DFT results

Compound	Symmetry	Case	Functional	Remark	Result	experiment
AlLuO6ScY	R3	-	r2SCAN meta-GGA	-	electron band mass 2.11 mₑ	-
SnSi4Ge5	Cm	-3% uniaxial strain along [001]	GFN1-xTB (tight binding)	-	volume per atom 23.6 Å^3/atom	-
Cu2S4SnTl2	Ibam	-	DFT (PBE)	doubtful: so small a gap may close between the k-points	calculated band-gap energy 0.04 eV	band gap = 1.4 eV (powder)
γ-BrCu	-	+1% biaxial strain in the (111) plane	GFN1-xTB (tight binding)	without LO-TO splitting	highest phonon wavenumber at q = 0 (without LO–TO splitting) 166 cm⁻¹	unstrained BrCu (F-43m): highest zone-centre phonon = 138 cm⁻¹ (single crystal, 80 K, Raman)
ScBCO	-	sheet, on the lattice of GaBCO	DFT (PBEsol)	-	nearest-neighbor distance averaged over all atoms 1.773 angstrom; distance between the outermost atomic planes 3.146 angstrom; mean Sc-site bond distance (CN = 4) 1.973 angstrom	-
wurtzite AlN	P63mc	-	DFT (PBEsol)	-	a-axis lattice constant 3.113 angstrom; c 4.982 angstrom; crystallographic density Dx 3.256 g/cm3; nearest-neighbor distance averaged over all atoms 1.891 angstrom	a = 3.111, c = 4.979 Å (wurtzite), density = 3.3 g/cm³ (wurtzite, 298 K)
ordered NiSi0.25Ge0.75	Pm	+1% biaxial strain in the (001) plane	r2SCAN meta-GGA	-	volume per atom 13.1 Å^3/atom	-
ordered Mg0.5Cd0.25Zn0.25O	P3m1	-2% biaxial strain in the (11-20) plane	DFT (PBEsol)	-	strain perpendicular to the (11-20) plane 2.452 %	-
ordered Sn0.25Ge0.75Se	Cm	-	rev-vdW-DF2	-	volume per atom 24.5 Å^3/atom	-
ordered MoSe0.25Te1.75	Pm	+3% biaxial strain in the (001) plane, other dimensions held	rev-vdW-DF2	doubtful	orientationally averaged effective hole mass (harmonic average) 1.420 mₑ; E_strain 20.74 meV/atom	-
Al4Mn	Im-3m	on the lattice of MnGa4	DFT (PBE)	-	magnetization M 0.00 μB/atom	-
ordered SnS0.5Se1.5	-	two-dimensional (2D) nanosheet	DFT (PBE)	-	calculated band-gap energy 0.81 eV	-
GaAlBN3	Cm	at 16 GPa	HSE06@PBE	-	calculated band-gap energy 2.67 eV	-
hcp Hf	-	-	DFT (PBE)	-	density of states within about 0.2 eV of the Fermi energy 0.797 states/eV per atom	-
tetragonal OSZr	-	-2.4% biaxial strain in the (110) plane	r2SCAN meta-GGA	-	strain perpendicular to the (110) plane 1.839 %	-
cristobalite-type BO4P	I-4	-	DFT (PBEsol)	-	εs 4.9	-
FeO3V	R3	on the lattice of CrFeO3	DFT (PBEsol)	-	density of states within about 0.2 eV of the Fermi energy 0.943 states/eV per atom; largest on-site spin moment 3.460 μ_B	-
Co2Fe3Mn	Cmmm	-	revPBE	-	density of states within about 0.2 eV of the Fermi energy 0.741 states/eV per atom; near-EF spin polarization 29.53 %; largest on-site spin moment 2.656 μ_B	-
MgAuAl	F-43m	-	MACE-MPA-0 (machine-learned potential)	without LO-TO splitting	highest phonon wavenumber at q = 0 (without LO–TO splitting) 245 cm⁻¹	-
ordered SiAs0.5P0.5	-	two-dimensional (2D) nanosheet, -1% biaxial strain in its plane	AM05	-	calculated min. direct gap 1.849 eV	-
FeCoO2	P3m1	-	DFT (PBE)	doubtful: it includes the strain energy of another functional's geometry	ΔEf -0.68 eV atom⁻¹	-
L12 Fe3Pt	-	-2.4% biaxial strain in the (001) plane	DFT (PBE)	-	density of states within about 0.2 eV of the Fermi energy 1.107 states/eV per atom; average Fermi velocity 3.128 10⁵ m/s; near-EF spin polarization -46.24 %; largest on-site spin moment 2.663 μ_B	unstrained Fe3Pt (Pm-3m): ordered moment = 2.7 μB (for Fe)
CuFe5Se6	R-3	+1.5% biaxial strain in the (0001) plane	DFT (PBEsol)	-	magnetization M 0.98 μB/atom	-
AlB5N6	Amm2	at 4.5 GPa	GFN1-xTB (tight binding)	-	volume per atom 8.9 Å^3/atom	-
N6RuSc5	P-3m1	-	PET-OMat-S (machine-learned potential)	without LO-TO splitting	highest phonon wavenumber at q = 0 (without LO–TO splitting) 621 cm⁻¹	-
Cs2InBiF6	Fm-3m	-	PBEsol+D3(BJ)	-	orientationally averaged effective hole mass (harmonic average) 0.269 mₑ	-
Cu	Fm-3m	-	GFN1-xTB (tight binding)	-	incompressibility 72 GPa	bulk modulus = 140 GPa (cold-drawn)
CGe7Si8	C2	-0.75% biaxial strain in the (001) plane	r2SCAN meta-GGA	-	longest Si–neighbour distance in the first coordination sphere 2.400 angstrom	-
H2O4SiZn	Pm	-	MACE-MPA-0 (machine-learned potential)	-	Voigt–Reuss–Hill shear modulus 78.62 GPa; Young's modulus E in the Hill approximation 189.7 GPa; ν_VRH 0.206; polycrystalline longitudinal sound velocity 7.078 km s⁻¹; polycrystalline shear wave velocity 4.306 km s⁻¹; Debye temperature from elastic constants 713.9 K	-
rock-salt BrRb	Fm-3m	+1.5% biaxial strain in the (110) plane	PBE0@PBE	-	calculated min. direct gap 5.997 eV	unstrained BrRb (rocksalt, Fm-3m): band gap = 7.4 eV
ordered Sn0.25Ge0.5Si0.25O2	Imm2	+3% biaxial strain in the (100) plane	HSE06+D3(BJ)	-	calculated min. direct gap 3.009 eV	-
SnHfO4	Cmmm	-	GW (G0W0 from PBE)	-	calculated band-gap energy 4.03 eV	-